Bi₃Hg₃Pu₂ [P-4m2] was studied in r2SCAN, where its formation energy per atom equals -0.35 eV atom⁻¹.

AlAu₂Ti [Fm-3m] was studied in r2SCAN, where its formation energy per atom equals -0.46 eV atom⁻¹.

NbTe₈Ti₄ [C2/m] was studied in r2SCAN, where its formation energy per atom equals -0.77 eV atom⁻¹.

Within r2SCAN, Ba2CuHgO4 [P4/mmm] is found to have a formation energy per atom of -1.83 eV atom⁻¹.

As measured, BiSe (P-3m1) has a formation enthalpy of -46.1 kJ/mol (298.15 K). nevskite (BiSe) was studied in r²SCAN+D4, where its formation energy per atom equals -0.36 eV atom⁻¹.

NaGe2N3 [Cmc21] was studied in r²SCAN+rVV10, where its formation energy per atom equals -0.39 eV atom⁻¹.

Rh2Zr4Te13 [C2/m] was studied in r²SCAN+rVV10, where its formation energy per atom equals -0.72 eV atom⁻¹.

Within r²SCAN+rVV10, Na2Zn2S3 [P21/c] is found to have a formation energy per atom of -1.07 eV atom⁻¹.

HoNbO4 [C2/c] was studied in r²SCAN+rVV10, where its formation energy per atom equals -3.55 eV atom⁻¹.

Na2Pd3O4 [Immm] was studied in r²SCAN+rVV10, where its formation energy per atom equals -1.02 eV atom⁻¹.

GaNi₆Ta [P4/mmm] was studied in PBEsol, where its formation energy per atom equals -0.40 eV atom⁻¹.

In₂NTi₂ [R-3m] was studied in PBEsol, where its formation energy per atom equals -0.93 eV atom⁻¹.

Within r²SCAN+rVV10, K2(SeH)Br [P21/m] is found to have a formation energy per atom of -1.28 eV atom⁻¹.

I₂La₂P [P-3m1] was studied in vdW-DF3-opt2, where its formation energy per atom equals -1.62 eV atom⁻¹.

Within r2SCAN, IrNZr₃ [Cmcm] is found to have a formation energy per atom of -1.27 eV atom⁻¹.

O₃SiSn [P2/c] was studied in HSE06, where its formation energy per atom equals -2.22 eV atom⁻¹.

Within HSE06, AgIrO₈S₂ [C2/m] is found to have a formation energy per atom of -1.06 eV atom⁻¹.

Ca₂O₃V [P-3m1] was studied in r²SCAN+U, where its formation energy per atom equals -2.90 eV atom⁻¹.

As measured, AgSeTl (Pnma) has a formation enthalpy of -74.3 kJ/mol (298 K, EMF). Within r²SCAN+rVV10, AgSeTl [Pnma] is found to have a formation energy per atom of -0.30 eV atom⁻¹.

Within r²SCANh, Ag₁₅Al₁₆CuS₂₄Se₈ [P1] is found to have a formation energy per atom of -0.91 eV atom⁻¹.

Nb36CrSi23 [Pmm2] was studied in r2SCAN, where its formation energy per atom equals -0.67 eV atom⁻¹.

DyMoO₆Sr₂ [P2₁/c] was studied in HSE06, where its formation energy per atom equals -2.86 eV atom⁻¹.

Within B3LYP, O₃₂PV₇Y₈ [I-4] is found to have a formation energy per atom of -3.29 eV atom⁻¹.

Gd2Co7-type Ni₇Pr₂ was studied in r2SCAN, where its formation energy per atom equals -0.23 eV atom⁻¹.

Within r²SCAN+rVV10, AgCuCdSnTe4 [I-4] is found to have a formation energy per atom of -0.23 eV atom⁻¹.

Within r2SCAN, NbNi2Ir [Pmmn] is found to have a formation energy per atom of -0.41 eV atom⁻¹.

Within r2SCAN, LaFe4Al8 [I4/mmm] is found to have a formation energy per atom of -0.34 eV atom⁻¹.

Within r²SCAN+rVV10, In3GaBi4 [P-43m] is found to have a formation energy per atom of -0.02 eV atom⁻¹.

Within HSE06+D3, CdO₂₄Pb₂₃ [Amm2] is found to have a formation energy per atom of -1.03 eV atom⁻¹.

Within r2SCAN, GaLaO₅Sr₂ [Fmmm] is found to have a formation energy per atom of -2.98 eV atom⁻¹.

AgCd₂GaS₄ [P2] was studied in r2SCAN, where its formation energy per atom equals -0.69 eV atom⁻¹.

FeN₂Sr₂ [P-1] was studied in r2SCAN, where its formation energy per atom equals -0.74 eV atom⁻¹.